Simulation summary

Compound, Symmetry, Case, Method, Computed band gap [eV], lab value
cubic Zn3P2, Pn-3m, P = 12 GPa, PBE+D3(BJ), 0.00, Zn3P2 (P42/nmc) at ambient pressure: band gap 1.5 eV
monoclinic SnGeTe2, Cm, biaxially strained by +1.5% in the (001) plane, PBE0, 1.03, -
monoclinic CoAu2Ag, C2/m, "uniaxial [100] strain of +1.6%, laterally clamped", PBEsol, 0.00, -
tetragonal Hf2CoPt3Si4, P-4m2, biaxially strained by +4.5% in the (001) plane, LAK, 0.00, -
trigonal Mo2Se3Te, P3m1, biaxially strained by +0.8% in the (0001) plane, PBEsol0, 1.65, "Mo2Se3Te (alloy, P63/mmc): optical gap 1.42 eV (1 layer, photoluminescence peak)"
Cs3Bi, Fm-3m, at 2 GPa, GW (G0W0@PBE), 1.60, "Cs3Bi (β, Fm-3m) at ambient pressure: band gap 0.55 eV"
LaYAl2O6, I-42m, -, PBEsol, 3.59, -
moschelite (HgI), -, -, HSE06, 2.24, "band gap 2.37 eV (at 300 K, by optical absorption, on a single crystal)"